Calculated properties

ordered LiInSe$_{0.5}$S$_{1.5}$ (C2) by PBE0 → computed electronic band gap 3.7 eV
rutile GeO2 (P42/mnm), +0.75% uniaxial strain along [001] by DFT-LDA → computed electronic band gap 1.4 eV; vs observed: unstrained GeO2 (rutile, P42/mnm): optical gap = 5.35 eV (direct-allowed transition)
ordered GaSe$_{0.5}$S$_{0.5}$, 2D form, +1.5% biaxial strain in its plane by HSE06@PBE → computed electronic band gap 2.8 eV
CsTe$_2$O$_6$ (Fd$\bar{3}$m) by GGA-PBE → computed electronic band gap 0.0 eV; vs observed: CsTe2O6 (R-3m): band gap = 1.36 eV (powder, diffuse reflectance)
Zn$_2$Sc$_3$AlO$_8$ (R$\bar{3}$m) by WC → computed electronic band gap 3.2 eV
beta-GaN, -1.2% biaxial strain in the (110) plane by GLLB-SC → computed electronic band gap 3.1 eV; vs observed: unstrained GaN (cubic, F-43m): band gap = 3.3 eV
CdHgSSe (P3m1) by HSE → computed electronic band gap 0.5 eV
Nb$_2$CSi (R$\bar{3}$m), at 5 GPa by GGA-PBE → computed electronic band gap 0.0 eV
MgZn$_2$S$_2$Se (P3m1) by revPBE → computed electronic band gap 1.6 eV
ordered PbSn$_2$Se$_{1.5}$Te$_{1.5}$ (P2/m), -3.6% biaxial strain in the (001) plane by GGA-PBE → computed electronic band gap 0.0 eV
ordered In$_{0.25}$Ga$_{0.75}$P$_{0.5}$As$_{0.5}$ (Pmm2), +1% biaxial strain in the (001) plane by BLYP → computed electronic band gap 0.6 eV
CrF2 (P21/c), +2.4% biaxial strain in the (100) plane by r2SCAN0 → computed electronic band gap 5.0 eV
RbAsF6 (R-3) by GW (G₀W₀@PBE) → computed electronic band gap 10.1 eV
ZrO$_2$ (Pca2$_1$), +2% biaxial strain in the (001) plane, other dimensions held by HSE06@PBE → computed electronic band gap 5.9 eV; vs observed: unstrained ZrO2 (phase not stated): band gap = 5.8 eV
cubic ZnSe by PBEsol+D3(BJ) → computed electronic band gap 1.4 eV; vs observed: band gap = 2.7 eV (p-type)
ordered AlP$_{0.5}$Sb$_{0.5}$ (R3m), at 4 GPa by GGA-PBEsol → computed electronic band gap 0.2 eV
fluorite PrO$_2$, at 4 GPa by DFT-LDA → computed electronic band gap 0.0 eV; vs observed: PrO2 (Fm-3m) at ambient pressure: optical gap = 2.0 eV (from O 2p to Pr 4f states, at an unstated temperature, by diffuse reflectance)
ordered WSe$_{1.5}$Te$_{0.5}$ (P3m1), +2.4% uniaxial strain along [1-100] by MS2 → computed electronic band gap 0.8 eV
NiN (F-43m) by GGA-PBEsol → computed electronic band gap 0.0 eV
Sc$_2$YAlO$_6$ (P$\bar{6}$m2) by mBJ → computed electronic band gap 5.2 eV
Al3Te2S (P-3m1) by r²SCAN → computed electronic band gap 0.0 eV
PbGe$_3$ (C2/m), on the lattice of SnGe3 by GGA-PBEsol → computed electronic band gap 0.0 eV
LaBiAl$_2$O$_6$ (Imm2) by HSE06@PBE → computed electronic band gap 4.8 eV
HfNiGe$_2$Si$_2$ (F222), on the lattice of TiNiGe2Si2 by PW91 → computed electronic band gap 0.0 eV
BiSbGa2Te6 (Pm), -2.25% uniaxial strain along [010] by vdW-DF-cx → computed electronic band gap 0.0 eV
CdF$_2$, 2D form, +3.2% uniaxial strain along a shortest lattice vector by PBE+D3 → computed electronic band gap 3.8 eV
TaWS$_3$Te (P3m1) by optB88-vdW → computed electronic band gap 0.0 eV
Na2CO3 (C2/m) by GGA-PBEsol → computed electronic band gap 4.0 eV
wurtzite ZnTe by GW (G₀W₀@PBE) → computed electronic band gap 2.3 eV; vs observed: ZnTe (P63mc): band gap = 2.3 eV (nanostructure, micro-photoluminescence of single nanowires at room temperature)
Zr2N2O (I4/mmm) by HSE06@PBE → computed electronic band gap 2.9 eV
Ti3BC2 (I4/mmm), at 16 GPa by TPSS → computed electronic band gap 0.0 eV
HfSeTe (P$\bar{6}$m2) by r2SCAN+rVV10 → computed electronic band gap 0.0 eV